Computed values

compound; space group; system; functional; remark; result; observed
monoclinic Mg₂PbSeS₂; C2/m, #12; -; PBEsol; doubtful; electron band mass 0.35 m0; -
triclinic PtTeClF; P1̄, #2; -; GAM; -; "average high-frequency dielectric constant 7.660; directionally averaged long-wavelength refractive index 2.768"; -
monoclinic CsRbOsO₂F₄; Cm, #8; +3% biaxial strain in the (001) plane, other dimensions held; PBEsol; -; "strain energy 5.475 meV atom⁻¹; half-trace of the in-plane stress tensor (compression negative) 1.514 GPa"; -
tetragonal PtAl₅; I4/mcm, #140; -; r²SCAN; -; V/N 16.8 A^3/atom; -
BaPd2Ge; R-3m; -; LDA; -; enthalpy of formation -0.65 eV/atom; -
cubic Ba₂HfMnO₆; Fm3̄m, #225; -; r²SCAN; "not the ground state; without LO-TO splitting"; highest Γ-point phonon frequency 756 cm-1; -
tetragonal BaSrCl₄; P4/nmm, #129; 2 + 2 superlattice; r²SCAN; -; "crystallographic density D_x 3.307 g cm⁻³; ⟨d_NN⟩ 3.090 Å; lattice parameter along the a axis 5.058 Å; unit-cell edge length c 14.39 Å; avg. distance from Sr to its 8 NNs 3.063 Å; avg. distance from Ba to its 8 NNs 3.146 Å"; -
Nb3Ir5; Amm2; -; PBEsol; without LO-TO splitting; highest Γ-point phonon frequency 277 cm-1; -
cubic TiRuTe; F4̄3m, #216; -; GW (G0W0 from PBEsol); -; computed minimum direct energy gap 1.205 eV; -
monoclinic Sc₆As₂PSe₃; C2/m, #12; -; HSE06; -; enthalpy of formation -1.75 eV/atom; -
orthorhombic gallium tantalate (GaTaO₄); Cmmm, #65; +2% uniaxial strain along [010]; optB88-vdW; -; "strain energy 2.735 meV atom⁻¹; applied uniaxial stress (σ > 0 for tension) 4.115 GPa"; -
tetragonal LaCoBN; P4/nmm, #129; -; r²SCAN; -; enthalpy of formation -1.02 eV/atom; -
W3MoRu2; Cmmm; -; PBEsol; -; enthalpy of formation 0.18 eV/atom; -
rhombohedral Ta₂V₃W; R3̄m, #166; -; revTPSS; -; V/N 15.3 A^3/atom; -
bixbyite-type alumina; -; -; PBEsol; without LO-TO splitting; highest Γ-point phonon frequency 795 cm-1; Al2O3 (corundum, R-3c): highest zone-centre phonon 751 cm⁻¹ (ceramic, Raman backscattering)
monoclinic Fr₂Tl₂I₃Br; Pm, #6; -2% uniaxial strain along [001]; PBEsol; -; V/N 47.0 A^3/atom; -